First-principles data

r2SCAN predicts that Bi₄O₄S₃ (No. 38) has a density of 8.03 g/cm³, an energy above competing phases of 72 meV/atom and a cohesive energy of 3.59 eV/atom.
DD-RSH-CAM with spin-orbit coupling predicts that Sr₂(O₂)F₂ (No. 12) has a computed band gap of 8.1 eV.
r2SCAN gives CaS (F-43m) a formation energy of -2.1 eV per atom. In experiments on CaS (rocksalt, Fm-3m), the formation enthalpy is -460.2 kJ/mol, or -2.385 eV/atom (298 K).
the study of adsorption in HSE06 (starting from r2SCAN's structures) predicts that a ScTaN₂(101̄0) slab (No. 194) has an adsorption energy of O by HSE06 of -2.656 eV.
r2SCAN gives a τ1-Fe₃Al₃Si₂(001) slab a surface energy of 1.7 J/m².
r2SCAN+rVV10 predicts that Pd4Cu3Sb (P4/mmm) has a magnetic moment of 0.0 μB per atom.
r2SCAN gives the (10-11) surface of Ca2NiRh3 (R-3m) (no spin) a surface energy of 1.5 J/m².
r2SCANh predicts that Sn₇VO₁₆ (No. 5) has a formation energy of -1.9 eV per atom.
r2SCAN predicts that Cs₂SrTe₂ (No. 14) (treated as non-magnetic) has a formation energy of -1.5 eV per atom.
HSE06 gives Ba3La4O9 (Cc) a computed band gap of 5.1 eV.
r2SCAN predicts that a BaIn(111) slab (No. 221) has a work function of 2.9 eV.
PBEsol ΔSCF, scaled to measurement gives Ba(SCN)Cl (P21/m) an estimated energy of Ce³⁺'s lowest 4f-5d absorption of 3.86 eV.
r2SCAN gives ZrNbSi (No. 62) a formation energy of -0.8 eV per atom.
r2SCAN+rVV10 gives an YbB₁₂(211) slab (No. 225) a surface energy of 3.2 J/m².
the study of a defect (r2SCAN, against HSE06's band edges) gives C on N's site in Ge3N4 (P31c) a defect's formation energy in mid-gap, under the growth that favours it of 2.18 eV.
HSE06 gives Cs₂SiB₄O₉ (No. 5) a computed least direct gap of 6.45 eV and a computed band gap with spin-orbit coupling of 6.45 eV.
r2SCAN+rVV10 gives InTaS₂ (No. 187) a magnetic moment of 0.0 μB per atom.
r2SCAN gives an ordered Hf₀.₂₅Ti₀.₇₅O₂(010) slab (No. 2) an ionization energy of 7.8 eV.
the study of adsorption in HSE06+D4 (starting from r2SCAN+rVV10's structures) gives an anti-K2NiF4-type Ca₄As₂O(001) slab an adsorption energy of H by HSE06+D4 of 1.30 eV.
G₀W₀@r2SCAN (with r2SCAN's spin-orbit coupling added) predicts that CdIn₂GeN₄ (No. 31) has a computed least direct gap by G0W0 with spin-orbit coupling of 1.35 eV and a computed excess of the least direct gap over the band gap by G0W0 with spin-orbit coupling of 0.00 eV.
r2SCAN gives a Ti₃GaN(011) slab (No. 63) a surface energy of 2.2 J/m².
HSE06 predicts that Nb₃N₂ (No. 71) has a density of 8.38 g/cm³ and an energy above competing phases of 107 meV/atom.
the study of a defect (r2SCAN+rVV10, against HSE06's band edges) gives Cd on Al's site in AgCd2AlTe4 (I-42m) a defect's formation energy in mid-gap, under the growth that favours it of 0.20 eV.
r2SCAN predicts that an A15 Nb₃Pt(310) slab has a work function of 4.0 eV.